Computed values

At the LDA level, ordered PbS0.25Se0.75 (space group Pmm2, orthorhombic) (starting from the Pm structure) (remark: doubtful: it includes the strain energy of another functional's geometry) shows an energy relative to the Pmm2 structure of 0.08 meV/atom. At the r2SCAN level, W2VTiN2 (space group C2, monoclinic) shows a volume of 11.5 Å³/atom. At the AM05 level, PdNi3Ge2Si2 (space group Pm) (remark: doubtful: it includes the strain energy of another functional's geometry) shows an energy of formation of -0.44 eV/atom. At the PBE level, Co9NbTaTi (space group P4mm, tetragonal) ((001) biaxial strain, ε = +1%) shows a volume of 11.9 Å³/atom. At the PBEsol level, InAlPSb (space group Pmm2) (at 0.5 GPa) shows a density of states within about 0.2 eV of the Fermi level of 0.365 states/eV per atom and a mean Fermi velocity of 9.449 10⁵ m/s. At the PBEsol level, AlGaInN3 (space group P3m1, trigonal) (remark: doubtful) shows a static permittivity of 11.2. At the PBEsol level, Al2NP (space group P3m1) (+0.5% biaxial strain in the (0001) plane) shows a volume of 15.1 Å³/atom. According to PW91, FePb2AsO6 (space group Fm-3m, cubic) (at p = 5 GPa) has a volume of 11.8 Å³/atom. At the MS2 level, Cu4SrAs2 (space group R-3m, rhombohedral) shows a density of states within about 0.2 eV of the Fermi level of 0.237 states/eV per atom. According to PBE, CdPbS2 (space group P3m1, trigonal) (at p = 1 GPa) has a hole mass (harmonic mean over directions) of 0.773 m_e. At the rigid-ion Morse (force field) level, ordered Ge0.5Si0.5O2 (space group P-6m2, hexagonal) (at p = 4 GPa) shows a volume of 18.3 Å³/atom. According to PBEsol, TiZrLi4Si2O10 (space group P4mm, tetragonal) ((001) biaxial strain, ε = -2.4%) has a hole mass (harmonic mean over directions) of 1.592 m_e, an energy relative to the unstrained cell of 7.501 meV/atom and a mean in-plane stress, positive in tension of -4.803 GPa. At the PET-OMat-S (machine-learned potential) level, Ni2NbZr (space group Pm, monoclinic) shows a bulk modulus of 158 GPa. At the optB86b-vdW level, ordered Hf0.5Ti0.5Ge (space group Cmmm, orthorhombic) (constrained to the HfTiSi2 lattice) (remark: doubtful) shows a mean Fermi velocity of 3.741 10⁵ m/s. According to rigid-ion Morse (force field), ordered Sn0.5Si0.5O2 (space group Cmmm, orthorhombic) ([100]–[010] shear strain: +2.25%) (remark: without LO-TO splitting) has a top optical phonon of 939 cm-1. According to PBE, Zr2LaKO6 (space group I-42m, tetragonal) ((001) biaxial strain, ε = +0.8%) has a computed band gap of 3.56 eV. At the PBEsol level, ZnMg2O3 (space group C2/m, monoclinic) (-3% (001) biaxial strain, out-of-plane dimension fixed) shows a mean distance to the nearest neighbour of 2.055 Å, a shortest distance from Zn to its first shell of neighbours of 2.075 Å and a longest distance from Zn to its first shell of neighbours of 2.135 Å. At the SCAN level, Mo2WTa2 (space group Fmmm, orthorhombic) (+0.8% axial strain in the [001] direction) shows a density of states within about 0.2 eV of the Fermi level of 0.527 states/eV per atom. At the PBEsol level, Sc2GaN3 (space group I4/mmm) shows a volume of 10.7 Å³/atom. At the PBE level, B2 MgAu shows a volume of 18.0 Å³/atom. When MgAu (Pm-3m) is measured, the volume is 17.48 Å³/atom (diffraction). According to r2SCAN, Nb2Hf3O10 (space group I4/mmm, tetragonal) ((001) biaxial strain, ε = -2.4%) has a volume of 10.1 Å³/atom. According to r2SCAN, a sheet of CdSeMoO6 has an electron affinity of 5.11 eV. At the r2SCAN level, NaBiTi2O6 (space group C2/m) (-2% biaxial strain in the (100) plane) shows an energy relative to the unstrained cell of 6.259 meV/atom and a mean in-plane stress, positive in tension of -3.136 GPa. At the LDA level, HgLiB2C2 (space group P-3m1, trigonal) shows a density of states within about 0.2 eV of the Fermi level of 0.238 states/eV per atom.